[WC] TiNiCo4 (F-43m, No. 216) (remark: doubtful): density of states within about 0.2 eV of the Fermi energy = 1.552 states/eV per atom, spin polarisation near the Fermi level = -71.93 %, highest spin moment of any atom = 1.418 Bohr magnetons
[BLYP] Y3Au2Zn (P4/mmm, No. 123): density of states within about 0.2 eV of the Fermi energy = 0.721 states/eV per atom
[DFT-HSE06] ZnY3N (Pmmm, No. 47), at the lattice parameters of MgY3N: density of states within about 0.2 eV of the Fermi energy = 0.495 states/eV per atom
[DFT-r2SCAN] ZrCu2Ni2Ga (Imm2, No. 44): density of states within about 0.2 eV of the Fermi energy = 0.693 states/eV per atom
[DFT-r2SCAN] CoSn2 (I4/mcm), +1.5% uniaxial strain along [110]: density of states within about 0.2 eV of the Fermi energy = 0.447 states/eV per atom, strain energy Es = 2.294 meV/atom, applied uniaxial stress (σ > 0 for tension) = 2.717 GPa
[TM] La6Al2O (Fm-3m, No. 225): density of states within about 0.2 eV of the Fermi energy = 0.965 states/eV per atom
[WC] Hf3VN4 (Pmm2, No. 25): density of states within about 0.2 eV of the Fermi energy = 0.462 states/eV per atom
[vdW-DF2] Hf3SSe4Te (P3m1), -1% uniaxial strain along [11-20]: density of states within about 0.2 eV of the Fermi energy = 0.183 states/eV per atom
[DFT (LDA)] Mg2NiZn3 (R-3m): density of states within about 0.2 eV of the Fermi energy = 0.299 states/eV per atom
[TPSS] Sc2SbSe (P4/mmm, No. 123): density of states within about 0.2 eV of the Fermi energy = 0.463 states/eV per atom, mean Fermi speed = 5.443 10⁵ m/s
[DFT (LDA)] MgScAg2 (Fm-3m): density of states within about 0.2 eV of the Fermi energy = 0.633 states/eV per atom, mean Fermi speed = 5.384 10⁵ m/s
[r2SCAN+SOC] B2 CoFe, (111) biaxial strain, ε = -3%: density of states within about 0.2 eV of the Fermi energy = 0.421 states/eV per atom, highest spin moment of any atom = 2.981 Bohr magnetons, largest magnitude of the atomic orbital moment μL = 0.057 Bohr magnetons; vs experiment: unstrained CoFe (ordered CsCl type, Pm-3m): ordered moment 3.05 μB (for Fe, approximate)
[DFT-HSE06] Y2AuO2 (I4/mmm, No. 139): density of states within about 0.2 eV of the Fermi energy = 0.142 states/eV per atom, G_VRH = 36.87 GPa, Hill Young's modulus EH = 97.23 GPa, elastic stiffness coefficient c11 = 160.6 GPa, elastic stiffness coefficient c12 = 79.98 GPa, elastic stiffness coefficient c13 = 46.54 GPa
[DFT-r2SCAN] HfTiAgCu (P4mm, No. 99): density of states within about 0.2 eV of the Fermi energy = 0.558 states/eV per atom, mean Fermi speed = 4.067 10⁵ m/s, direction-averaged Drude plasma frequency = 4.180 eV, Drude plasma frequency for light polarized in the basal plane = 4.425 eV, ωp ∥ c = 3.641 eV, bulk resistivity × MFP, directional mean = 12.87 10⁻¹⁶ Ω m²
[DFT-PBEsol] Ru2CuAl3 (Cmmm, No. 65): density of states within about 0.2 eV of the Fermi energy = 0.317 states/eV per atom, G_VRH = 103.6 GPa, Hill Young's modulus EH = 262.6 GPa, Poisson's ratio from the Hill-averaged bulk and shear moduli = 0.268, longitudinal sound velocity vl (polycrystalline) = 6.662 km s⁻¹, transverse wave speed cT in a polycrystalline solid = 3.752 km s⁻¹
[DFT-r2SCAN] MgIrNi2C (P4/mmm, No. 123): density of states within about 0.2 eV of the Fermi energy = 0.528 states/eV per atom, direction-averaged Drude plasma frequency = 3.724 eV, Drude plasma frequency for light polarized in the basal plane = 3.450 eV, ωp ∥ c = 4.218 eV, bulk resistivity × MFP, directional mean = 13.49 10⁻¹⁶ Ω m², bulk resistivity × MFP, basal plane = 16.21 10⁻¹⁶ Ω m²
[DFT-PBEsol] MoMn2Si (Fm-3m, No. 225): density of states within about 0.2 eV of the Fermi energy = 0.601 states/eV per atom, mean Fermi speed = 2.159 10⁵ m/s, G_VRH = 127.5 GPa, Hill Young's modulus EH = 332.8 GPa, elastic stiffness coefficient c11 = 453.7 GPa, elastic stiffness coefficient c12 = 201.0 GPa
[DFT (LDA)] IrAl (Pm, No. 6): density of states within about 0.2 eV of the Fermi energy = 0.400 states/eV per atom
[optB88-vdW] WAl4 (I4/m, No. 87): density of states within about 0.2 eV of the Fermi energy = 0.509 states/eV per atom
[DFT-PBEsol] corundum vanadium trioxide, +2% biaxial strain parallel to (11-20), zero out-of-plane strain: density of states within about 0.2 eV of the Fermi energy = 0.306 states/eV per atom, spin polarisation near the Fermi level = 23.87 %, highest spin moment of any atom = 0.894 Bohr magnetons, strain energy Es = 13.51 meV/atom, mean biaxial stress (tension positive) = 11.00 GPa; vs experiment: unstrained V2O3 (R-3c): ordered moment 1.2 μB (for V)
[DFT-HSE06] Ti2CSi MAX phase, +1.5% biaxial strain parallel to (0001), zero out-of-plane strain: density of states within about 0.2 eV of the Fermi energy = 0.289 states/eV per atom, strain energy Es = 7.591 meV/atom, mean biaxial stress (tension positive) = 6.096 GPa
[DFT-r2SCAN] L10 NiFe, (110) biaxial strain, ε = +1%: density of states within about 0.2 eV of the Fermi energy = 0.622 states/eV per atom, mean Fermi speed = 4.972 10⁵ m/s, spin polarisation near the Fermi level = -52.22 %, highest spin moment of any atom = 2.964 Bohr magnetons; vs experiment: unstrained NiFe (alloy, Fm-3m): ordered moment 2.6 μB (for Fe, neutron diffuse scattering)
[DFT-PBEsol] Lu4Ir2AgAuC2 (I4/mmm, No. 139): density of states within about 0.2 eV of the Fermi energy = 0.275 states/eV per atom
[DFT-PBEsol] Ga3AsN2 (P3m1, No. 156): density of states within about 0.2 eV of the Fermi energy = 0.138 states/eV per atom